Computed values

| Crystal | Space group | Method | Formation energy [eV per atom] | observed |
|---|---|---|---|---|
| La$_2$HgOsO$_8$ | C2/m | DFT-r2SCAN | -2.07 | - |
| Cu$_2$CoF$_6$ | P-1 | r²SCAN+U | -1.95 | - |
| Sc2ZrZn6 | P6/mmm | DFT-r2SCAN | -0.39 | - |
| VMn$_2$Pd$_6$ | Fmmm | DFT-r2SCAN | -0.38 | - |
| Ba$_4$P | Fdd2 | r²SCAN+rVV10 | -0.59 | - |
| V$_6$Mn$_5$Co | Immm | DFT-r2SCAN | -0.17 | - |
| PtAg6Au8 | R-3 | DFT-r2SCAN | -0.01 | - |
| PdTcBr$_6$ | C2/m | r²SCAN+rVV10 | -0.46 | - |
| Ti$_4$Ir$_3$Cu | Fmmm | DFT-r2SCAN | -0.75 | - |
| Fe3TeO8 | P2 | r²SCAN+U | -1.41 | - |
| C11H13BrO2Se | Cc | r²SCAN+rVV10 | -0.15 | - |
| PtCu$_3$ | I4/mmm | DFT-r2SCAN | -0.16 | PtCu3 (Pm-3m): formation enthalpy = -0.112 eV per atom |
| Nd$_2$MoTe$_3$O$_{12}$ | Pnma | r²SCAN+rVV10 | -2.21 | - |
| HfNiAl3 | Pnma | DFT-r2SCAN | -0.53 | - |
| Y$_2$Cu$_3$Al | P6$_3$/mmc | DFT-r2SCAN | -0.32 | - |
| V$_6$CP$_2$ | C2/m | DFT-r2SCAN | -0.77 | - |
| Ce$_2$PaO$_6$ | P-3m1 | DFT-r2SCAN | -3.91 | - |
| Ag3Ga4 | P-1 | DFT-r2SCAN | 0.05 | - |
| HfTaNbIr | F-43m | DFT-r2SCAN | -0.48 | - |
| V$_6$AlSb | Amm2 | DFT-r2SCAN | -0.18 | - |
| Hf$_2$ZrB$_6$ | P6/mmm | DFT-r2SCAN | -1.07 | - |
| LaFe$_2$GeSi | I4mm | DFT-r2SCAN | -0.46 | - |
| MgMnO(AsO$_4$) | P2$_1$2$_1$2$_1$ | r²SCAN+U | -2.02 | - |
| HfMnFeAl | F-43m | DFT-r2SCAN | -0.23 | - |
| TiVMoCo | P4mm | DFT-r2SCAN | -0.15 | - |
| FeCu$_5$Au$_6$ | Immm | DFT-r2SCAN | -0.01 | - |
| ZnRh$_3$O$_6$ | Cmmm | DFT-r2SCAN | -0.99 | - |
| BaErAgS3 | C2/m | DFT-r2SCAN | -1.89 | - |
| La$_4$FeSn | Immm | DFT-r2SCAN | -0.28 | - |
| LiCr5S8 | Cm | DFT-r2SCAN | -1.08 | - |
| Zr$_6$AgSb$_2$ | P-62m | DFT-r2SCAN | -0.50 | - |
| Cs$_2$Gd$_6$N$_2$Te$_7$ | C2/m | r²SCAN+rVV10 | -1.73 | - |